We ran DFT (PBE) on Sr$_{3}$Ti$_{2}$HfO$_{9}$ in P4/mmm ((001) biaxial strain, ε = +1.5%) and found that its perpendicular strain ε$_{⊥}$ along the (001) normal is -0.757 %. We ran r2SCAN meta-GGA on Pd$_{3}$CuSn$_{4}$ in P$\bar{3}$m1 (keeping the Au$_{3}$CuSn$_{4}$ lattice) (remark: without LO-TO splitting) and found that its maximum zone-center phonon frequency (no LO-TO splitting) is 198 cm^-1. Experiment gives unstrained Ba3ZrRu2O9 (P63/mmc) a volume of 13.76 Å³/atom (diffraction). When Ba3ZrRu2O9 in P63/mmc (-3.6% biaxial strain in the (0001) plane) is calculated with DFT (PBEsol), the volume per atom is 13.0 Å^3/atom. When LiHNb$_{2}$O$_{6}$ in R3 is calculated with GW (G₀W₀@PBE), the calculated lowest direct bandgap is 4.477 eV. In the lab, MoS2 (R3m) at ambient pressure shows a volume of 17.61 Å³/atom (diffraction). We ran PET-OMat-S+D3(BJ) (machine-learned potential) on rhombohedral MoS$_{2}$ (under 0.5 GPa pressure) and found that its volume per atom is 17.3 Å^3/atom. When Mg$_{7}$PbSe$_{6}$Te$_{2}$ in Amm2 (uniaxial ε_[001] = +2.4%, ε$_{⊥}$ = 0) is calculated with DFT (PBEsol), the calculated VBM–CBM gap is 1.79 eV. We ran DFT (PBEsol) on Pd3NiGe2Si2 in Pm and found that its mass density is 8.274 g/cm³, its avg. NN distance r$_{NN}$ is 2.394 Å, its a-axis length is 5.586 Å, its lattice parameter b is 3.447 Å, its c-axis length is 6.039 Å and its β angle of the conventional unit cell is 90.03 degrees. We ran PET-OMat-S (machine-learned potential) on ordered Ba$_{0.5}$Sr$_{0.5}$TiO$_{3}$ in Fm$\bar{3}$m ((001)-plane biaxial strain: +4.5%, cell clamped out of plane) and found that its strain energy is 54.02 meV/atom and its ⟨σ$_{∥}$⟩ (tension positive) is 13.49 GPa. We ran DFT (PBEsol) on ordered TiRuAs$_{0.5}$P$_{0.5}$ in P$\bar{6}$ (keeping the Hf$_{2}$Ru$_{2}$AsP lattice) and found that its electronic DOS in a window of about ±0.4 eV centered on the Fermi energy is 0.750 states/eV per atom. When ordered Zr$_{0.5}$Hf$_{0.5}$Si in Pmmm is calculated with PET-OMAD-S (machine-learned potential) (remark: without LO-TO splitting), the maximum zone-center phonon frequency (no LO-TO splitting) is 348 cm^-1. When NiAg$_{2}$Al$_{3}$ in P4/mmm ((001) biaxial strain, ε = -1.5%) is calculated with WC, the electronic DOS in a window of about ±0.2 eV centered on the Fermi energy is 0.314 states/eV per atom. We ran DFT (PBEsol) on YGaN$_{2}$ in P4/mmm (remark: without LO-TO splitting) and found that its maximum zone-center phonon frequency (no LO-TO splitting) is 554 cm^-1. When GaB$_{2}$As$_{3}$ in Imm2 ((001) biaxial strain, ε = +1%) is calculated with revPBE, the conduction-band effective mass is 0.29 m_e. We ran DFT (PBEsol) on PbSnTe$_{2}$ in P4/mmm and found that its volume per atom is 32.3 Å^3/atom. When PtGeSb$_{2}$Te$_{5}$ in P3m1 ((0001) biaxial strain, ε = +0.75%) is calculated with rev-vdW-DF2, the volume per atom is 28.3 Å^3/atom. When ScGaO3 in I4/mcm (on the lattice of ScAlO3) is calculated with DFT (PBEsol), the avg. NN distance r$_{NN}$ is 1.909 Å and the ⟨d⟩ from the Ga site to its 6 NNs is 1.869 Å. When ordered Nb$_{1.5}$Ta$_{1.5}$Al in Pmm2 is calculated with DFT (PBEsol), the volume per atom is 17.1 Å^3/atom. When AgAl$_{4}$ in I4/mmm is calculated with DFT (PBE), the calculated VBM–CBM gap is 0.00 eV. When a sheet of TaMoSe$_{4}$ (uniaxial ΔL/L$_{0}$ = +3% along the in-plane direction orthogonal to a shortest lattice vector) is calculated with DFT (PBE), the in-plane transverse strain is -0.650 %. We ran DFT (PBEsol) on GaAl4P5 in Cm (+2% biaxial strain in the (001) plane) and found that its volume per atom is 20.9 Å^3/atom. We ran r²SCAN+rVV10 on WSnTe4 in P3m1 and found that its volume per atom is 29.4 Å^3/atom. We ran MACE-MPA-0 (machine-learned potential) on HfTi$_{5}$N$_{6}$ in P$\bar{3}$1m and found that its Voigt–Reuss–Hill shear modulus is 140.4 GPa, its modulus of elasticity (Hill average) is 359.2 GPa, its elastic tensor component C$_{11}$ is 488.5 GPa, its elastic tensor component C$_{12}$ is 145.1 GPa, its elastic tensor component C$_{13}$ is 156.9 GPa and its elastic tensor component C$_{33}$ is 543.5 GPa. When CuGaCl$_{4}$ in Cmmm is calculated with PBEsol+D3, the calculated lowest direct bandgap is 0.168 eV. We ran DFT-LDA on La$_{2}$NiZnO$_{6}$ in R$\bar{3}$ (uniaxial strain ε = +3% along [0001]) and found that its volume per atom is 11.2 Å^3/atom.